Computed values

compound, space group, case, functional, remark, result, experimental value
SnCdTb, P63/mmc, -, r2SCAN, -, bulk modulus 63 GPa, -
In4Zr5, P63/mcm, "wavelength: 1550, thickness: 10", PBEsol, -, yellowness b* -1; chroma C* 3; share of sunlight that a flat surface absorbs 44 %; transmittance of daylight through a film 10 nm thick 27 %; width of the hyperbolic range of photon energy 0.00 eV; contrast of the reflectance between polarisations at 1550 nm 5 points, -
TlNa4, I4/m, -, r2SCAN, -, volume 30.4 Å³ per atom, -
ordered Mg0.5Cd0.5GeP2, I-4, "temperature: 600, carriers: electrons, doping: 19", strained cells' stresses (r2SCAN+rVV10), -, "longitudinal modulus, as AMSET was given it 124 GPa", -
Cu6ZnFe2Sn3S12, I-4, (118) surface, r2SCAN, may be polar, surface energy 0.48 J/m², -
CdCu2SiSe2S2, C2, "temperature: 300, mass of: Cd, mass: 65.4", "Boltzmann equation in r2SCAN, with Cd's mass set to 65.4", -, "mean lattice thermal conductivity at 300 K by the Boltzmann equation in r2SCAN, with one element's mass changed 3.41 W/(m K); lattice thermal conductivity in its best direction at 300 K by the Boltzmann equation in r2SCAN, with one element's mass changed 3.66 W/(m K); lattice thermal conductivity in its worst direction at 300 K by the Boltzmann equation in r2SCAN, with one element's mass changed 3.08 W/(m K); ratio of the best direction's lattice thermal conductivity to the worst's at 300 K by the Boltzmann equation in r2SCAN, with one element's mass changed 1.19; mean lattice thermal conductivity with one isotope of each element at 300 K by the Boltzmann equation in r2SCAN, with one element's mass changed 3.44 W/(m K); mean width of the phonons, as a share of their frequency, at 300 K by the Boltzmann equation in r2SCAN, with one element's mass changed 3.22 %", -
Ag2InGaS4, I-4, -, HSE06, -, lattice thermal conductivity in its best direction at 300 K by the Boltzmann equation in HSE06 1.42 W/(m K), -
Cd2ZnS3, Imm2, -, r2SCAN, -, shear modulus 22 GPa; Young's modulus 59 GPa, -
ZnGaSnSb3, Imm2, -, r2SCAN+rVV10, "only rough, in a semimetal", ratio of the second-greatest to the greatest of the three principal plasma energies 0.74, -
baddeleyite-type NbON, P21/c, -, rev-vdW-DF2, -, volume 10.7 Å³ per atom, volume 10.65 Å³/atom (diffraction)
Ga3RhSc, Pnma, -, r2SCAN, -, energy of formation -0.65 eV per atom, -
CrAg2O4, Pnma, -, "HSE06, with r2SCAN's spin-orbit correction", -, computed band gap in the photodiode 2.90 eV, -